First-principles data

Within DFT (r2SCAN), CaIn3Bi2 (C2/c) (remark: without LO-TO splitting) is found to have an ω_max(Γ) of 169 1/cm.
Within hybrid DFT (HSE06), Ag2Cr2TiSe6 (P-31m) is found to have a net spin moment of 0.5 Bohr magnetons per atom.
The (110) surface of SrScCuSSe2 (Cmcm) (11.2 Å film) was studied in DFT (PBEsol), where its ionization energy equals 4.7 eV.
Within PET-MAD-S 1.6 (machine-learned potential), BaRuPF (P4/nmm) is found to have a bulk modulus K of 72 GPa.
Within MS0, a neutral Ca-on-Se antisite (next to 3 Ca, 2 Sr and 1 Y) in SrCa2YSe4 (P2/m) (32-atom cell) is found to have a D(E) averaged from about 0.4 eV below to about 0.4 eV above EF of 0.386 states/eV per atom.
Within DFT (LDA), a film with its surfaces parallel to the (001) planes of NiCuTe (around 12 Å in thickness, indices relative to the ordered structure's axes, outermost Cu exchanged for Mn) is found to have a workfunction of 3.9 eV.
Within r2SCAN+D3(BJ), the K3Cl2I(11-20) surface (P-3m1) (4.6 Å thick layer) is found to have a calculated Eg (direct) of 4.614 eV.
The (100) surface of Ni3B (Cmcm) (6.8 Å film) was studied in hybrid DFT (HSE06) (remark: doubtful: it includes the strain energy of another functional's geometry), where its surface energy σ equals 2.7 J/m2.
Within PBEsol+DMFT, MoIr3Al2 (P4/mmm) is found to have a largest persistent d-electron local moment in the paramagnet of 0.163 μB, a largest instantaneous d-shell magnetic moment of 1.777 μB and a mass enhancement m*/m of 1.085.
A scandium dopant on a titanium site (ScTi) in ZrTi4 (C2/m) (1 out of 24) was studied in r2SCAN+SOC, where its D(E) averaged from about 0.4 eV below to about 0.4 eV above EF equals 1.454 states/eV per atom.
Ru4Rh3 (P63/m) was studied in DFT (PBEsol), where its D(E) averaged from about 0.4 eV below to about 0.4 eV above EF equals 1.026 states/eV per atom.
Within HISS, an oxygen dopant on a fluorine site (OF) (next to 2 Co) in weberite-type Ag2CoAlF7 (1 out of 28) is found to have a calculated largest energy gap near the Fermi level of 2.953 eV, a calculated electronic gap between occupied and empty levels of 2.953 eV, a total magnetization of the cell of 13 μB and a largest on-site spin moment of 2.820 μB.
Within HSE06+D3(BJ), a 2D form of AsP (P3m1) (4 ML) (remark: doubtful) is found to have an ionization energy of 5.8 eV.
The (001) surface of ScGe2 (scandium digermanide) (Cmcm) (3.8 Å thick layer) was studied in hybrid DFT (HSE06), where its calculated bandgap energy equals 0.0 eV. As measured, bulk ScGe2 (Cmcm) has a band gap of 0 eV (a metal, no gap).
Within DFT (r2SCAN), Ti4GaN2 (Cmcm) is found to have a lattice parameter along the a axis of 3.112 Å, a b-axis length of 10.34 Å and a c of 10.75 Å.
Within DFT (PBEsol), SnGe2Te6 (C2/c) is found to have a volume per atom of 31 Å^3/atom.